{"formula": "NaSc₂BiO₆", "sg": "R3", "case": "at 16 gigapascals", "xc": "SevenNet-0 (machine-learned potential)", "remark": "without LO-TO splitting", "ω_max(Γ) [cm^-1]": 682}
{"formula": "K2TiRuC6", "sg": "Fm-3m", "xc": "r2SCAN+D3(BJ)-ATM", "formation energy [eV/atom]": 1.52}
{"formula": "BeCdGeS4", "sg": "I-4", "xc": "r2SCAN", "effective mass of electrons [m_0]": 0.25}
{"formula": "Nb₃Si₂", "sg": "P4/mbm", "xc": "r2SCAN", "formation energy [eV/atom]": -0.71}
{"formula": "osmium dioxide", "sg": "Pa3̄", "xc": "r2SCAN", "dimensionless electron–phonon coupling λ_el-ph": 0.327, "electron mean free path (EMFP) at room temperature [nm]": 7.994}
{"formula": "zinc metasilicate", "sg": "P1̄", "xc": "BEEF-vdW", "bulk elastic modulus [GPa]": 71, "experimental value": "ZnSiO3 (high-pressure P21/c clinopyroxene): bulk modulus 68 GPa (K0 of high-pressure phase)"}
{"formula": "InTl₂", "sg": "I4/mmm", "xc": "HSE06", "computed band-gap energy [eV]": 0.00}
{"formula": "Sc₃N₂", "sg": "C2/m", "xc": "rMS-RPBEl", "average DOS within approximately ±0.4 eV of the Fermi level [states/eV per atom]": 0.371}
{"formula": "ZnPt", "sg": "Pm3̄m", "xc": "r2SCAN", "volume per atom [Å^3/atom]": 14.2, "experimental value": "ZnPt (P4/mmm): volume 14.40 Å³/atom (diffraction)"}
{"formula": "Co2Si2Ge", "sg": "P-3m1", "xc": "HSE06", "formation energy [eV/atom]": -0.09}
{"formula": "HfTa₂VC₂", "sg": "Pm", "xc": "r2SCAN+SOC", "volume per atom [Å^3/atom]": 13.6}
{"formula": "4H-SiC", "sg": "P63mc", "case": "at 5 GPa", "xc": "PET-OMAD-S (machine-learned potential)", "remark": "without LO-TO splitting", "ω_max(Γ) [cm^-1]": 922, "experimental value": "SiC (3-layer polytype, F-43m) at ambient pressure: highest zone-centre phonon 795 cm⁻¹ (Raman)"}